DFT results

When BaCa4Bi2O2 (Pmm2) is calculated with PBEsol, the Hill-averaged shear modulus GH is 20.96 GPa, the Hill-averaged Young's modulus is 55.11 GPa, the highest phonon frequency at q = 0 for the cell used in the calculation is 422.2 cm⁻¹, the Poisson's ratio (Hill) is 0.315, the longitudinal wave speed cL in a polycrystal is 3.799 km s⁻¹ and the vt (polycrystal) is 1.975 km s⁻¹.
When NiSr2BaS2O2 (P1, No. 1) is calculated with GAM, the max. atomic spin moment ms is 1.231 μ_B.
When Zn2K2STe2 (C2/m, No. 12) is calculated with PET-OMAD-S (machine-learned potential), the bulk modulus K is 26 GPa.
When InNa3P2 (Ibam, No. 72) is calculated with PBEsol (remark: without LO-TO splitting), the highest Γ-point phonon frequency is 286 cm⁻¹.
We ran HSE06 on YZrIn (P63/mmc) (on the lattice of ScZrIn) and found that its average DOS within approximately ±0.2 eV of the Fermi level is 0.982 states/eV per atom.
When Sc3SeS (P2/m) is calculated with r²SCAN, the average DOS within approximately ±0.2 eV of the Fermi level is 0.759 states/eV per atom.
When Hg2Cd2MgTe5 (R3m, No. 160) ((0001)-plane biaxial strain: +2%, cell clamped out of plane) is calculated with B3LYP (remark: doubtful: the k-mesh, or the interpolation on it, may be too coarse), the calculated bandgap energy is 0.84 eV.
When chalcopyrite SnZnP2 (I-42d, No. 122) (uniaxial strain ε = +1.6% along [001]) is calculated with r²SCAN, the calculated bandgap energy is 1.17 eV. As measured, unstrained SnZnP2 (chalcopyrite, I-42d) has a band gap of 1.64 eV (photoelectrochemical measurement).
We ran PBEsol on K2NaAgF6 (Fm-3m) (remark: doubtful: the cell is unstable against strain in DFT) and found that its C11 is -16.46 GPa, its C12 is 71.09 GPa and its C44 is 12.03 GPa.
We ran LDA on Ti3Te5Se (P31m) (remark: doubtful: it includes the strain energy of another functional's geometry) and found that its enthalpy of formation is -0.78 eV per atom.
When MgAgCu2 (P4/mmm) (on the lattice of MgRhCu2) is calculated with r²SCAN, the (ρλ)_ab is 7.453 10⁻¹⁶ Ω m² and the c-axis resistivity scaling figure of merit (ρ0λ) is 7.487 10⁻¹⁶ Ω m².
When AlSiS (R-3m, No. 166) is calculated with rVV10, the lowest zone-center optical phonon frequency (negative if imaginary) is 76.57 cm⁻¹, the direction-averaged lattice contribution to the thermal conductivity at room temperature is 24.31 W/mK, the κ_lat ⊥ c at room temperature is 34.68 W/mK and the Tr(κL)/3 at room temperature with zero isotopic mass variance is 24.83 W/mK.
We ran HSE06 on Lu2ZrN3 (P-3m1) and found that its cell volume per atom is 12.8 Å³ per atom.
When CsAgCaTe2 (I-4m2) is calculated with r²SCAN (remark: without LO-TO splitting), the highest Γ-point phonon frequency is 216 cm⁻¹.
When PdWHf2 (Cmmm, No. 65) is calculated with optB88-vdW, the average DOS within approximately ±0.4 eV of the Fermi level is 0.695 states/eV per atom.
We ran r2SCAN+SOC on YLuRu4Ge2Si2 (Amm2) and found that its average DOS within approximately ±0.4 eV of the Fermi level is 0.458 states/eV per atom and its energy of mixing ΔE_mix (reference states: YRu2GeSi and LuRu2GeSi, both in space group I4mm) is 1.065 meV atom⁻¹.
We ran SevenNet-0 (machine-learned potential) on CdZn3O2Se2 (C2, No. 5) and found that its enthalpy of formation is -0.93 eV per atom.
When Pd4InGaAl4 (C2/m) is calculated with optB86b-vdW, the calculated bandgap energy is 0.00 eV.
When PtBaP2 (P2/m, No. 10) is calculated with PBEsol, the cell volume per atom is 22.7 Å³ per atom.
We ran r²SCAN on hexagonal close-packed Ru (uniaxial strain ε = -1.5% along [11-20]) and found that its mean strain normal to the load axis is 0.342 %.
When Sn4CO (P2/m, No. 10) is calculated with r²SCAN, the average DOS within approximately ±0.2 eV of the Fermi level is 0.273 states/eV per atom, the Hill-averaged shear modulus GH is 9.38 GPa, the Hill-averaged Young's modulus is 25.88 GPa, the Poisson's ratio (Hill) is 0.380, the longitudinal wave speed cL in a polycrystal is 2.672 km s⁻¹ and the vt (polycrystal) is 1.175 km s⁻¹.
When Te (P3121, No. 152) is calculated with r²SCAN (remark: without LO-TO splitting), the highest Γ-point phonon frequency is 142 cm⁻¹. When it is measured, the highest zone-centre phonon is 142 cm⁻¹ (crystalline tellurium, Raman scattering).
We ran PBEsol on Sr2InO4 (I4/mmm) and found that its bulk modulus K is 99 GPa.
When Cu2ScYSi2 (Imm2, No. 44) is calculated with r2SCAN+D3(BJ), the enthalpy of formation is -0.69 eV per atom.
We ran HSE06+BSE on GeClBr (C2/m, No. 12) and found that its refractive index at λ = 589 nm from the Bethe–Salpeter equation is 2.462.
When Ca2TeI2 (R-3m, No. 166) is calculated with r2SCAN+rVV10, the lowest zone-center optical phonon frequency (negative if imaginary) is 49.57 cm⁻¹.
We ran SOGGA11 on TaAs (I41md, No. 109) (uniaxial strain ε = +0.5% along [001]) and found that its cell volume per atom is 18.0 Å³ per atom.
We ran LDA on V2CGa (R-3m, No. 166) and found that its calculated bandgap energy is 0.00 eV.
We ran PBEsol on Be4MgSe4Te (Imm2) and found that its calculated bandgap energy is 1.14 eV.
We ran PBEsol on Cd3ZnMg6 (Cm, No. 8) (remark: doubtful: it relaxed to a cell whose proportions differ from the given one's by over 8%) and found that its average DOS within approximately ±0.4 eV of the Fermi level is 0.331 states/eV per atom, its highest phonon frequency at q = 0 for the cell used in the calculation is 288.9 cm⁻¹ and its energy of mixing ΔE_mix (reference states: Mg3Zn2 and Mg3Cd2, both in space group Immm) is 6.692 meV atom⁻¹.
We ran BEEF-vdW on Mn6SSe2Te3 (Pm) (on the lattice of Mg6SSe2Te3) and found that its calculated bandgap energy is 0.00 eV.
When SnNa2BeS4 (I-4, No. 82) is calculated with optB88-vdW, the cell volume per atom is 22.5 Å³ per atom.